Simulation summary

Mg2Sc6C (Fm-3m) / HSE06 (remark: doubtful: it includes the strain energy of another functional's geometry) / energy of formation -0.26 eV per atom
WMnO₄ (P1̄), with the lattice vectors of CuWO₄ / HSE06 / net moment 0.83 μB per atom
Co₂V₂SiGe (P4̄m2) / B3PW91 / theoretical band gap 1.89 eV
β-NaFeO2-type MgSiN₂ / M05 / theoretical band gap 6.96 eV [measured: band gap = 5.6 eV (wurtzite-type superstructure, orthorhombic, powder, X-ray absorption and emission spectroscopy)]
GaNi₂Zr₂Sb (I4̄2d) / LDA+U / theoretical band gap 0.24 eV
Al₂InNAs₂ (I4̄m2), +1% biaxial strain parallel to (001) / r2SCAN / lattice constant a 3.861 Å / lattice constant c 15.49 Å / density 4.784 g/cm³ / mean distance to the nearest neighbour 2.265 Å / shortest distance from In to its first shell of neighbours 2.563 Å / longest distance from In to its first shell of neighbours 2.563 Å
AlGaAsSb (R3m), +1.5% shear, axes [112̄0] and [0001] / PBEsol / energy relative to the unstrained cell 0.530 meV/atom / shear stress 0.441 GPa
K₂S (Fm3̄m), [111] axis strained uniaxially by +1% / WC / theoretical smallest direct gap 2.621 eV
BaCaPdGa (R3m) / r2SCAN / density 4.404 g/cm³ / mean distance to the nearest neighbour 2.911 Å / lattice constant a 4.464 Å / lattice constant c 23.18 Å / mean distance from the Pd site to its 3 nearest neighbours 2.577 Å
WTlOI2Br2 (C2/m) / r²SCAN+rVV10 / density 6.796 g/cm³ / mean distance to the nearest neighbour 2.519 Å / lattice constant a 13.62 Å / lattice constant b 3.795 Å / lattice constant c 8.116 Å / β of the conventional cell 107.6 °
BiNaS₂ (R3̄m), with the lattice vectors of NaDyS₂ / PBEsol (remark: without LO-TO splitting) / top optical phonon 268 cm⁻¹
GaIn₃P₂As₂ (Amm2), +3.38% shear, axes [100] and [010] / GW (G0W0 from HSE06) / theoretical band gap 0.91 eV